crystal; symmetry; system; method; result; experimental value
trigonal lithium hexafluorozirconate; -; -; DFT-PBE; "lowest ω_opt(Γ) (< 0 if imaginary) 161.9 cm-1; average high-frequency dielectric constant 2.323; zero-frequency electronic refractive index (directional average) 1.524; signed birefringence (n_ε − n_ω) 0.012"; -
4H-silicon carbide; -; +0.75% biaxial strain in the (0001) plane; DFT-PBE; "lowest ω_opt(Γ) (< 0 if imaginary) 190.9 cm-1; average high-frequency dielectric constant 7.160"; unstrained SiC (4-layer polytype, P63mc): electronic permittivity 6.56 (in the basal plane, long-wavelength limit of Cauchy fit to measured indices)
α-lithium metaaluminate; R-3m, rhombohedral; +1% uniaxial strain along [0001], other dimensions held; rigid-ion Morse (force field); lowest ω_opt(Γ) (< 0 if imaginary) 280.6 cm-1; -
rhombohedral ordered In0.5Ga0.5S; R3m, rhombohedral; -; SevenNet-0+D3(BJ) (machine-learned potential); lowest ω_opt(Γ) (< 0 if imaginary) 42.07 cm-1; -
anatase (titania); -; -1% biaxial strain in the (100) plane; GFN1-xTB (tight binding); lowest ω_opt(Γ) (< 0 if imaginary) -25.27 cm-1; -
orthorhombic FeSeS; Pmn21, orthorhombic; -2.4% biaxial strain in the (100) plane; PET-OMAD-S (machine-learned potential); lowest ω_opt(Γ) (< 0 if imaginary) 170.0 cm-1; -
PbSrHf2O6; P4/mmm; -; MACE-MPA-0 (machine-learned potential); lowest ω_opt(Γ) (< 0 if imaginary) -89.45 cm-1; -
tetragonal strontium gallium tantalate; I4/m, tetragonal; -2% uniaxial strain along [001]; DFT-PBEsol; "lowest ω_opt(Γ) (< 0 if imaginary) -68.15 cm-1; average high-frequency dielectric constant 4.548; zero-frequency electronic refractive index (directional average) 2.132; signed birefringence (n_ε − n_ω) 0.008"; -
ZnSiN2; R3m; +1.6% biaxial strain in the (0001) plane, other dimensions held; PBE+D3(BJ); lowest ω_opt(Γ) (< 0 if imaginary) 165.9 cm-1; -
trigonal PbSi3Ge4; P3m1, trigonal; -; PET-OMAD-S (machine-learned potential); lowest ω_opt(Γ) (< 0 if imaginary) 31.37 cm-1; -
D022 VAl3; I4/mmm; -; DFT-PBEsol; lowest ω_opt(Γ) (< 0 if imaginary) 220.7 cm-1; -
cubic ScRuZn2; Fm-3m, cubic; -; DFT-PBE; lowest ω_opt(Γ) (< 0 if imaginary) 130.9 cm-1; -
trigonal Mg2Cu4S3Te3; P3m1, trigonal; -; PET-OMat-S (machine-learned potential); lowest ω_opt(Γ) (< 0 if imaginary) 19.14 cm-1; -
monoclinic Mg2GeSiN4; Pc, monoclinic; -; PET-OMAD-S (machine-learned potential); lowest ω_opt(Γ) (< 0 if imaginary) 169.4 cm-1; -
rhombohedral ScInGa2O6; R3, rhombohedral; -; SevenNet-l3i5 (machine-learned potential); lowest ω_opt(Γ) (< 0 if imaginary) 133.0 cm-1; -
trigonal In2CS; P3m1, trigonal; -1% biaxial strain in the (0001) plane; DFT-PBEsol; lowest ω_opt(Γ) (< 0 if imaginary) 63.72 cm-1; -
IrCuAl4; I422; -; DFT-PBE; lowest ω_opt(Γ) (< 0 if imaginary) 125.2 cm-1; -
tetragonal LiHgSnSb2; P-4m2, tetragonal; -; PET-OMat-S (machine-learned potential); lowest ω_opt(Γ) (< 0 if imaginary) 25.72 cm-1; -
cubic TiGeO4; F-43m, cubic; -; MACE-MPA-0 (machine-learned potential); lowest ω_opt(Γ) (< 0 if imaginary) -73.66 cm-1; -
4H-ZnS; P63mc; -4.5% biaxial strain in the (0001) plane, other dimensions held; DFT-PBE; "lowest ω_opt(Γ) (< 0 if imaginary) 48.96 cm-1; average high-frequency dielectric constant 5.905; zero-frequency electronic refractive index (directional average) 2.430; signed birefringence (n_ε − n_ω) 0.066"; "unstrained ZnS (cubic, F-43m): electronic permittivity 5.1 (298 K); unstrained ZnS (wurtzite, P63mc): size of the birefringence 0.02; unstrained ZnS (zincblende, F-43m): refractive index 2.36 (single crystal, n0)"
orthorhombic ordered Sn0.5Ge0.5O2; Cmmm, orthorhombic; +2% biaxial strain in the (001) plane; DFT (LDA); lowest ω_opt(Γ) (< 0 if imaginary) 118.9 cm-1; -
trigonal InGaAlAs3; P3m1, trigonal; -; AM05; lowest ω_opt(Γ) (< 0 if imaginary) 44.88 cm-1; -
InB4N3As2; Cm; -; PET-OMAD-S+D3(BJ) (machine-learned potential); lowest ω_opt(Γ) (< 0 if imaginary) -110.5 cm-1; -
rhombohedral Sr4PdO6; R-3c, rhombohedral; on the lattice of Ca4PdO6; DFT-PBE; "lowest ω_opt(Γ) (< 0 if imaginary) 84.00 cm-1; average high-frequency dielectric constant 5.114; zero-frequency electronic refractive index (directional average) 2.261"; -